Simulation summary

When the (11$\bar{2}$0) face of NaLuSe$_{2}$ (space group R$\bar{3}$m, #166) (4.0 Å thick) is calculated with TASK, the ionization potential is 5.9 eV.
We ran r²SCAN on V$_{2}$Se$_{3}$ (space group C2/m, #12) (remark: doubtful: it includes the strain energy of another functional's geometry) and found that its formation energy is -0.8 eV/atom.
When the (001) face of Ti$_{2}$VGe$_{6}$ (space group C222, #21) (20.0 Å thick) is calculated with r²SCAN, the mean distance to the nearest neighbour is 2.602 Å, the distance between the film's outermost nuclei is 17.96 Å and the shortest distance between two atoms is 2.577 Å.
We ran r²SCAN on the (110) face of cesium hexachloroselenate (Cs$_{2}$SeCl$_{6}$) (space group Fm$\bar{3}$m, #225) (3.6 Å thick) and found that its ionization potential is 6.9 eV.
When the (010) face of zinc selenide (ZnSe) (space group Pmmn, #59) (18.4 Å thick) is calculated with mBEEF (remark: doubtful: it includes the strain energy of another functional's geometry), the surface energy is 0.2 J/m2. Experiment gives ZnSe (F-43m) a surface energy of 0.6 J/m² ((110) face, fracture energy, fracture experiments).
When the (100) surface of Sc5GeTe4 (space group I4/m) (4.6 Å film) is calculated with LDA, the work function is 3.8 eV.
We ran MACE-MPA-0 (machine-learned potential) on bismuth indate (BiInO$_{3}$) (space group Pnma, #62) and found that its volume is 14 Å³/atom. In experiments on BiInO3 (Pnma), the volume is 13.99 Å³/atom (diffraction).
When a substitutional Sb impurity at the Se site (Sb$_\text{Se}$) in strontium selenite (SrSeO$_{3}$) (space group Pnma, #62) (25% Sb doping) is calculated with r²SCAN, the lattice constant a is 12.86 Å, the lattice constant b is 5.703 Å, the lattice constant c is 4.259 Å, the mean distance from the doped site to its 3 nearest neighbours is 1.967 Å and the change in volume per atom is 1.961 %.
We ran N12 on a neutral Rh vacancy (next to 12 Rh) in MoRh7 (space group Fm-3m) (32-atom cell) and found that its density of states within about 0.4 eV of the Fermi level is 1.232 states/eV per atom.
When the (11$\bar{2}$0) face of dihafnium sulfide (Hf$_{2}$S) (space group P$\bar{3}$m1, #164) (5.1 Å thick) is calculated with r²SCAN+SOC, the work function is 3.5 eV.
When a substitutional Cl impurity at the Se site (Cl$_\text{Se}$) (site 3 of 5) in Pb$_{2}$Sn$_{4}$SSe$_{5}$ (space group P1, #1) (1/10 substitution) is calculated with PET-OMAD-S (machine-learned potential), the substitution energy is -0.4 eV.
We ran HSE06+D3(BJ) on SnTeS$_{4}$ (space group Pmn2$_{1}$, #31) (remark: doubtful) and found that its electron effective mass is 0.25 m_e.
We ran HSE12s+SOC on AgSbS (space group Pnma, #62) and found that its calculated smallest direct gap is 0.937 eV.
We ran SCAN+rVV10 on strontium orthostannate (Sr$_{2}$SnO$_{4}$) (space group P4$_{2}$/ncm, #138) (remark: doubtful: it includes the strain energy of another functional's geometry) and found that its formation energy is -2.7 eV/atom.
We ran HSE06 on the (10$\bar{1}$0) face of Sc$_{4}$PdCu$_{2}$Ga (space group R$\bar{3}$m, #166) (6.6 Å thick) and found that its work function is 3.3 eV.
When YPd6Sb (space group P4/mmm) is calculated with optPBE-vdW, the density of states within about 0.4 eV of the Fermi level is 0.472 states/eV per atom.
We ran r²SCAN on the (11$\bar{2}$0) face of ZrHgS$_{2}$ (space group R$\bar{3}$m, #166) (7.2 Å thick) and found that its electron affinity is 4.4 eV.
When the (10$\bar{1}$0) face of La$_{2}$Sc (space group R32, #155) (3.6 Å thick) is calculated with PBEsol, the surface energy is 1.1 J/m2.
We ran r²SCAN+rVV10 on the (11-20) surface of Sc4NiCu2Ga (space group R-3m) (9.1 Å film) and found that its surface energy is 1.5 J/m2.
When the (10$\bar{1}$0) face of Al$_{2}$GaB$_{3}$N$_{6}$ (space group P31m, #157) (8.6 Å thick) is calculated with HSE06@PBE, the electron affinity is 2.1 eV.
We ran PBEsol on the (100) face of In$_{2}$Ga$_{2}$AlSb$_{5}$ (space group I$\bar{4}$m2, #119) (6.7 Å thick) (remark: doubtful) and found that its work function is 4.6 eV.
We ran PET-MAD-S 1.6 (machine-learned potential) on a neutral native Sb interstitial (Sb$_\text{i}$) in Ba$_{4}$Sb$_{3}$ (space group I$\bar{4}$3d, #220) (Ba-rich environment, 28 atoms per supercell) and found that its formation energy is 2.9 eV.
When YMnSiN (space group P4/nmm, #129) is calculated with MACE-MPA-0 (machine-learned potential), the volume is 14 Å³/atom.
When a substitutional F impurity at the O site (F$_\text{O}$) in Sc$_{3}$ZnO (space group Pm$\bar{3}$m, #221) (1/7 substitution) is calculated with PBEsol, the density of states within about 0.4 eV of the Fermi level is 0.494 states/eV per atom.
We ran LDA on the (001) surface of PdSe2 (space group Pa-3) (12.5 Å film) (remark: doubtful: it includes the strain energy of another functional's geometry) and found that its surface energy is 0.7 J/m2.
We ran PET-MAD-S 1.6 (machine-learned potential) on a neutral Se vacancy (next to 3 Pb and 3 Sn) in Pb2SnSeTe2 (space group P1) (24-atom cell, from the pure elements) and found that its formation energy is 2.4 eV.
When a neutral Te-on-Se antisite in Mo2S2SeTe (space group R3m) (24-atom cell, from the pure elements) is calculated with PET-OMAD-S (machine-learned potential) (remark: doubtful: it includes the strain energy of another functional's geometry), the formation energy is 0.7 eV.
We ran PBEsol on CdHg$_{3}$Mg$_{4}$S$_{2}$Se$_{6}$ (space group Cm, #8) and found that its energy of mixing from Cd2Mg2SSe3 and Hg2Mg2SSe3 in the P3m1 structure is -2.403 meV/atom.
We ran r²SCAN on a substitutional S impurity at the B site (S$_\text{B}$) in potassium hexaboride (KB$_{6}$) (space group Pm$\bar{3}$m, #221) (1/24 substitution) and found that its density of states within about 0.4 eV of the Fermi level is 0.110 states/eV per atom.
We ran PBEsol on W$_{2}$B$_{2}$C (space group Imm2, #44) and found that its volume is 9 Å³/atom.
We ran HSE06 on a neutral Hg vacancy (site 2 of 3) in Hg3Zn3SeTe5 (space group Pm) (24-atom cell, from the pure elements) (remark: doubtful: it includes the strain energy of another functional's geometry) and found that its formation energy is 2.3 eV.
When Na$_{4}$MoN$_{2}$SO (space group P1, #1) is calculated with r²SCAN, the formation energy is -1.1 eV/atom.